When the (001) surface plane of LiMgGa (Pnma) is calculated with r²SCAN, the surface energy is 0.55 J m-2.

When Zn3GaAl3 (R-3) (spin-orbit: if heavy) is calculated with isotropic Eliashberg theory in r2SCAN, the isotropic Eliashberg T_c is 2.1 K.

We ran r²SCAN on KTe2O6 (R-3m) and found that its V/N is 15.3 Å³ per atom. When KTe2O6 (C2/m) is measured, the volume is 14.34 Å³/atom (diffraction).

We ran PBEsol+DMFT at 600 K with a U on the anions, paramagnetic, from the conductivity under 0.5 eV on Mn2CrO6 (P42/mnm) (double counting: following, bands: pbesol, kelvin: 600, wavelength: 633) (remark: as a metal, which may be false) and found that its ħω_p (DMFT, σ(ω) integrated from 0 to 0.5 eV) is 0.80 eV.

When rock-salt titanium mononitride is calculated with r²SCAN, the bulk modulus B_0 is 298 GPa. Experiment gives it a bulk modulus of 318 GPa (rock-salt).

When lanthanum disilicide (LaSi2) (P6/mmm) is calculated with r²SCAN, the V/N is 21.7 Å³ per atom.

We ran strained cells' stresses (r2SCAN+rVV10) on MgZnSb4 (F222) (temperature: 600, bands: hse06, carriers: holes, doping: 19) and found that its longitudinal modulus used as AMSET input is 61 GPa.

When Na3Fe2CoAs3 (Pmmn) is calculated with r²SCAN, the V/N is 18.6 Å³ per atom.

When Ca3Sc2S5 (P63/mmc) is calculated with r2SCAN, from the optical spectrum, the free-carrier plasma energy is 1.93 eV.

When NbZn2Ga (P4/mmm) is calculated with r²SCAN, the calculated band gap is 0.00 eV.

When PrNi2AlSi2 (Cmmm) is calculated with r²SCAN, the bulk modulus B_0 is 139 GPa.

We ran HSE on copper chromium diselenide (CuCrSe2) (R3m) and found that its calculated band gap is 0.93 eV.

We ran TASK on chalcopyrite CuBSe2 and found that its calculated band gap is 2.14 eV.

We ran r²SCAN on the (100) surface plane of Ba2Pb (C2/m) and found that its surface energy is 0.39 J m-2.

When Zn3InO4 (I-42m) (spin-orbit: if heavy) is calculated with r2SCAN with the coupling to phonons, the electronic heat capacity coefficient calculated with r2SCAN, after any correction for spin-orbit interaction is 3.53 mJ/(mol K²).

When the (10-12) surface plane of SrAlSi (P-6m2) is calculated with r²SCAN, the surface energy is 0.94 J m-2.

When γ-molybdenum monocarbide (P-6m2) is calculated with r²SCAN, the theoretical density is 8.66 g cm⁻³, the E_hull (compound itself excluded from the hull) is -58 meV/atom, the cohesive energy (E_coh) is 6.77 eV atom⁻¹ and the Fermi-level density of states is 0.19 per eV per atom. As measured, it has a density of 8.65 g/cm³ (γ, hexagonal).

When Na5SrNbP4 (Cmc21) is calculated with HSE, the magnetic moment is 0.00 μB per atom.

When the (12-1) surface plane of titanium(IV) pyrophosphate (TiP2O7) (P21/c) is calculated with r2SCAN+rVV10, the surface energy is 0.95 J m-2.

When thallium bismuth ditelluride (TlBiTe2) (R3m) (temperature: 300, bands: hse06, carriers: holes, doping: 19) is calculated with AMSET without the carriers' screening of phonons (r2SCAN's bands fitted to HSE06's, with spin-orbit coupling), the hole mobility at room temperature (AMSET) is 696 cm²/Vs, the second-best-axis μ_p at room temperature computed with AMSET is 915 cm²/Vs, the ratio of POP to total scattering rate for holes in the pristine crystal at room temperature is 96 %, the Fröhlich scattering rate for holes in the pristine material at room temperature is 24.6 per ps, the hole mobility at p = 10¹⁹ cm⁻³ and 300 K (AMSET) is 151 cm²/Vs and the σ (p = 10¹⁹ cm⁻³, 300 K, AMSET) is 242 S/cm.

When YNiAs (P63/mmc) is calculated with GGA-PBEsol, the G is 62 GPa and the Young's modulus of elasticity is 160 GPa.

When In4SeS4 (I4/m) is calculated with linear response in r2SCAN, the electron-phonon coupling constant λ (r2SCAN) is 0.48.

When Fe2PtSe9 (P21) is calculated with r²SCAN, the ΔE_f is -0.20 eV atom⁻¹.

We ran r²SCAN on LaAuAl3 (I4mm) and found that its bulk modulus B_0 is 92 GPa.